formula, space group, method, mean atomic volume [Å³/atom], experiment
Ga4Al4SiGe3O20, P1, PBE, 12.1, -
SbAsI6, R3, PET-OMAD-S+D3(BJ) (machine-learned potential), 34.5, -
ordered Hf0.5Ti0.5Si2, Pm, SevenNet-l3i5 (machine-learned potential), 15.3, -
half-Heusler MgCuSn, -, PBEsol, 19.4, volume = 20.09 Å³/atom (diffraction)
MoP, P63/mmc, LDA, 13.9, MoP (P-6m2): volume = 14.35 Å³/atom (diffraction)
Th4AsP3Te4, I-42m, SevenNet-l3i5 (machine-learned potential), 26.7, -
ordered HgSe0.125S0.125Te0.75, Amm2, Stillinger-Weber (force field), 31.8, -
HfPtS2Se2, Pm, rev-vdW-DF2, 21.6, -